First-principles data

[HSE] LiCrO2 (lithium chromium oxide) (#63): volume = 8.9 Å³ per atom [experiment: LiCrO2 (R-3m): volume 8.76 Å³/atom (diffraction)]
[EAM (force field)] Fe2Pd5Pt (#139): volume = 13.9 Å³ per atom
[GGA-PBEsol] CaGa2Sb2O7 (#155): volume = 15.7 Å³ per atom
[r²SCAN] AuAsTe4 (#12), at a pressure of 1.5 GPa: volume = 26.4 Å³ per atom
[GGA-PBEsol] LaFe2Ge2 (#139): volume = 16.7 Å³ per atom
[r2SCAN-L] TiV3C4 (Pm-3m): volume = 9.3 Å³ per atom
[rVV10] VWSe3Te (#156): volume = 22.5 Å³ per atom
[HSE12s] MoB3 (molybdenum triboride) (#166): volume = 9.0 Å³ per atom
[PET-OMat-S (machine-learned potential)] Y4ZnSi3 (#123): volume = 21.8 Å³ per atom
[MACE-MPA-0 (machine-learned potential)] Li2BaCaSb2 (#164): volume = 27.9 Å³ per atom
[HSE] In2Al3As2Sb3 (#160), biaxially strained by -3% in the (0001) plane: volume = 27.7 Å³ per atom
[vdW-DF-cx] LaAg5 (#216): volume = 19.8 Å³ per atom
[r²SCAN] LaBiO2Se (#11), +3% uniaxial strain parallel to [001]: volume = 21.4 Å³ per atom
[vdW-DF] Pd4Si (#65): volume = 16.5 Å³ per atom
[r²SCAN] PtNi3O6 (#146): volume = 9.7 Å³ per atom
[vdW-DF3-opt1] Cs3InCl6 (R-3): volume = 34.7 Å³ per atom
[PET-MAD-S 1.6 (machine-learned potential)] NiPdAg2O4 (#10), biaxially strained by -1% in the (001) plane: volume = 12.4 Å³ per atom
[r²SCAN] Mg4ZnCdSe6 (#12): volume = 20.7 Å³ per atom
[MS2] LiGaC (F-43m): volume = 10.3 Å³ per atom
[r²SCAN] La2AgAuIn2Ga4 (C2), +1.6% biaxial strain in the (001) plane: volume = 22.6 Å³ per atom
[r2SCAN+SOC] La3Sb2Te (#164): volume = 35.0 Å³ per atom
[r2SCAN+SOC] CaAg3Si (#107): volume = 20.5 Å³ per atom
[r²SCAN] HfAu4Si (#65): volume = 17.8 Å³ per atom
[TM] In2GaAs2Sb (P3m1), +1.6% uniaxial strain along [0001]: volume = 28.4 Å³ per atom
[optB88-vdW] LiAg2NbSe3S (#8): volume = 29.0 Å³ per atom
[GGA-PBEsol] PtRu (#166): volume = 14.2 Å³ per atom
[rVV10] CH2N4 (P1), at 6 GPa: volume = 8.4 Å³ per atom
[HISS] MgCuZn (#6): volume = 15.3 Å³ per atom
[HSE] WSi3C4 (#38): volume = 11.0 Å³ per atom
[PET-OMat-S (machine-learned potential)] ordered ZnS0.6Te0.4 (#44): volume = 23.6 Å³ per atom
[GGA-PBEsol] BaCaIn2Al2Te8 (#89): volume = 33.9 Å³ per atom
[HISS] BaSr3Mg2As4 (#8): volume = 29.8 Å³ per atom